{"formula": "monoclinic KSbS2", "sg": "C2/c", "case": "uniaxial strain ∥ [010]: -1.5%", "xc": "GGA-PBEsol", "remark": "without LO-TO splitting", "maximum zone-center phonon frequency (no LO-TO splitting) [cm-1]": 320}
{"formula": "trigonal SnSiC", "sg": "P-3m1", "xc": "HSE", "remark": "without LO-TO splitting", "maximum zone-center phonon frequency (no LO-TO splitting) [cm-1]": 890}
{"formula": "rhombohedral InAl4N5", "sg": "R-3m", "xc": "GGA-PBEsol", "remark": "without LO-TO splitting", "maximum zone-center phonon frequency (no LO-TO splitting) [cm-1]": 786}
{"formula": "tetragonal SrZrPd2", "sg": "P4/mmm", "case": "-1.5% (001) biaxial strain", "xc": "r²SCAN", "remark": "doubtful: the k-mesh, or the interpolation on it, may be too coarse; without LO-TO splitting", "maximum zone-center phonon frequency (no LO-TO splitting) [cm-1]": 179}
{"formula": "MgNb2O6", "sg": "C2/m", "case": "on the lattice of MgV2O6", "lab value": "MgNb2O6 (Pbcn): highest zone-centre phonon = 906.8 cm⁻¹ (powder, doped, Raman)", "xc": "r²SCAN", "remark": "without LO-TO splitting", "maximum zone-center phonon frequency (no LO-TO splitting) [cm-1]": 949}
{"formula": "tetragonal MgZnPb2As4", "sg": "I-4", "xc": "PBEsol+D3(BJ)", "remark": "without LO-TO splitting", "maximum zone-center phonon frequency (no LO-TO splitting) [cm-1]": 326}
{"formula": "B1 NaBr", "lab value": "NaBr (Fm-3m): highest zone-centre phonon = 135 cm⁻¹ (film, far-infrared transmission)", "xc": "PET-OMAD-S (machine-learned potential)", "remark": "without LO-TO splitting", "maximum zone-center phonon frequency (no LO-TO splitting) [cm-1]": 135}
{"formula": "rhombohedral Cs2Rb2BeAsP", "sg": "R3m", "case": "+2.25% (0001) biaxial strain", "xc": "r²SCAN+D3(BJ)-ATM", "remark": "without LO-TO splitting", "maximum zone-center phonon frequency (no LO-TO splitting) [cm-1]": 832}
{"formula": "D019 Mn3Ge", "case": "(0001) plane strained biaxially by +2.4%, remaining dimensions unchanged", "xc": "r²SCAN", "remark": "without LO-TO splitting", "maximum zone-center phonon frequency (no LO-TO splitting) [cm-1]": 252}
{"formula": "monoclinic K2CaSn2S4", "sg": "C2/m", "case": "+2.4% (100) biaxial strain", "xc": "r²SCAN", "remark": "without LO-TO splitting", "maximum zone-center phonon frequency (no LO-TO splitting) [cm-1]": 316}
{"formula": "Z-phase TaCrN", "sg": "P4/nmm", "case": "+1.5% biaxial strain in the (001) plane, other dimensions held", "xc": "r²SCAN", "remark": "without LO-TO splitting", "maximum zone-center phonon frequency (no LO-TO splitting) [cm-1]": 572}
{"formula": "cubic Cu6SnSb", "sg": "Fm-3m", "xc": "PET-OMat-S (machine-learned potential)", "remark": "without LO-TO splitting", "maximum zone-center phonon frequency (no LO-TO splitting) [cm-1]": 199}
{"formula": "TlPN2", "sg": "Fd-3m", "xc": "GGA-PBEsol", "remark": "without LO-TO splitting", "maximum zone-center phonon frequency (no LO-TO splitting) [cm-1]": 1273}
{"formula": "rhombohedral BiFeO3", "case": "-1% (0001) biaxial strain", "lab value": "unstrained BiFeO3 (rhombohedral R3c): highest zone-centre phonon = 525 cm⁻¹ (bulk sample, E mode, Raman spectroscopy)", "xc": "PBEsol0", "remark": "without LO-TO splitting", "maximum zone-center phonon frequency (no LO-TO splitting) [cm-1]": 707}
{"formula": "rhombohedral Ca2LaTaO6", "sg": "R-3", "case": "+1.6% (0001) biaxial strain", "xc": "r²SCAN", "remark": "without LO-TO splitting", "maximum zone-center phonon frequency (no LO-TO splitting) [cm-1]": 746}
{"formula": "rhombohedral CaSnO3", "sg": "R-3", "case": "uniaxial strain ∥ [11-20]: -3%", "xc": "r²SCAN", "remark": "without LO-TO splitting", "maximum zone-center phonon frequency (no LO-TO splitting) [cm-1]": 633}